Computed values

BeAl (P-6m2), 2 GPa
functional: PBE
density of states within about 0.2 eV of the Fermi energy: 0.395 states/eV per atom
mean magnitude of the group velocity on the Fermi surface: 11.49 10⁵ m/s

Co2HfSi2 (I4/mmm)
functional: PBE
density of states within about 0.2 eV of the Fermi energy: 0.492 states/eV per atom

WReO6 (P4/mmm)
functional: LDA
density of states within about 0.2 eV of the Fermi energy: 0.165 states/eV per atom

WIrO4 (Cmmm), -2.4% uniaxial strain parallel to [010]
functional: optB88-vdW
density of states within about 0.2 eV of the Fermi energy: 0.317 states/eV per atom
strain energy per atom: 8.124 meV per atom
longitudinal stress in uniaxial tension (+) or compression (−): -9.315 GPa

VTaGe2 (Pmm2)
functional: PW91
density of states within about 0.2 eV of the Fermi energy: 0.560 states/eV per atom
mean magnitude of the group velocity on the Fermi surface: 4.134 10⁵ m/s

NbW2C2N (P3m1), biaxially strained by +3% in the (0001) plane
functional: WC
density of states within about 0.2 eV of the Fermi energy: 0.250 states/eV per atom

ZrNiGe2 (Pmn2_1), (010) in-plane biaxial strain of +2%, no out-of-plane cell relaxation
functional: PBEsol
density of states within about 0.2 eV of the Fermi energy: 0.425 states/eV per atom
strain energy per atom: 10.69 meV per atom
average in-plane normal stress (+ tensile, − compressive): 5.404 GPa

CoAgCu2 (P2/m)
functional: PBE
density of states within about 0.2 eV of the Fermi energy: 0.840 states/eV per atom
mean magnitude of the group velocity on the Fermi surface: 2.965 10⁵ m/s
spin polarization near the Fermi level: -63.17 %
highest spin moment of any atom: 1.559 μB

GaAlSb2 (Cm), biaxially strained by +2% in the (001) plane
functional: AM05
density of states within about 0.2 eV of the Fermi energy: 0.394 states/eV per atom
strain energy per atom: 1.826 meV per atom
average in-plane normal stress (+ tensile, − compressive): 2.062 GPa

Hf2NbTi2C5 (R3m)
functional: WC
density of states within about 0.2 eV of the Fermi energy: 0.234 states/eV per atom

Mn3Pd3AsP2 (P-6)
functional: MS2
density of states within about 0.2 eV of the Fermi energy: 0.431 states/eV per atom
spin polarization near the Fermi level: 2.09 %
highest spin moment of any atom: 3.700 μB

GeSiCSn (Pmm2), at 4.5 GPa
functional: PBE
density of states within about 0.2 eV of the Fermi energy: 0.247 states/eV per atom
mean magnitude of the group velocity on the Fermi surface: 8.656 10⁵ m/s

V2WCN2 (Pm)
functional: WC
density of states within about 0.2 eV of the Fermi energy: 0.305 states/eV per atom

HfSnSe2Te2, free-standing 2D crystal, lattice fixed to that of HfTiSe2Te2
functional: r²SCAN
density of states within about 0.2 eV of the Fermi energy: 0.246 states/eV per atom

Ga4Bi3P (P-43m), lattice fixed to that of Ga4Sb3P
functional: PBE
remark: doubtful
density of states within about 0.2 eV of the Fermi energy: 0.062 states/eV per atom

TaMoCSi (R3m), biaxially strained by +1.6% in the (0001) plane
functional: MS2
density of states within about 0.2 eV of the Fermi energy: 0.778 states/eV per atom
mean magnitude of the group velocity on the Fermi surface: 3.703 10⁵ m/s

WMoNi5Ir (Amm2)
functional: BLYP
density of states within about 0.2 eV of the Fermi energy: 0.788 states/eV per atom

Fe2RhCo (P4/mmm), applied [100]–[001] shear of +2.25%
functional: PBEsol
density of states within about 0.2 eV of the Fermi energy: 0.814 states/eV per atom
mean magnitude of the group velocity on the Fermi surface: 2.911 10⁵ m/s
spin polarization near the Fermi level: -63.78 %
highest spin moment of any atom: 2.904 μB
strain energy per atom: 2.601 meV per atom
shear stress: 3.049 GPa

InMnO3 (P6_3/mmc), (0001) in-plane biaxial strain of -2.4%, no out-of-plane cell relaxation
functional: PBEsol
remark: not the ground state
density of states within about 0.2 eV of the Fermi energy: 0.145 states/eV per atom
spin polarization near the Fermi level: -34.67 %
highest spin moment of any atom: 3.235 μB
strain energy per atom: 19.41 meV per atom
average in-plane normal stress (+ tensile, − compressive): -11.24 GPa
observed: unstrained InMnO3 (hexagonal manganite, P63cm): ordered moment 3.25 μB (for Mn, 1.5 K, neutron powder diffraction)

SrCr2As2 (I4/mmm)
functional: r²SCAN
remark: doubtful: it relaxed to a cell whose proportions differ from the given one's by over 8%
density of states within about 0.2 eV of the Fermi energy: 0.642 states/eV per atom
highest spin moment of any atom: 3.433 μB
observed: ordered moment 1.9 μB (polycrystal, for Cr, 12 K, neutron powder diffraction)

CdV2SnO6 (R3)
functional: PBEsol+U
density of states within about 0.2 eV of the Fermi energy: 0.501 states/eV per atom
spin polarization near the Fermi level: 100 %
highest spin moment of any atom: 1.265 μB

SiGe2C (P-4m2), +1% uniaxial strain parallel to [100]
functional: PBE
density of states within about 0.2 eV of the Fermi energy: 0.053 states/eV per atom
strain energy per atom: 0.878 meV per atom
longitudinal stress in uniaxial tension (+) or compression (−): 1.677 GPa

LiCaPb (P-6m2)
functional: PBEsol
density of states within about 0.2 eV of the Fermi energy: 0.392 states/eV per atom

Au2CuInSn (P3m1)
functional: SCAN
density of states within about 0.2 eV of the Fermi energy: 0.303 states/eV per atom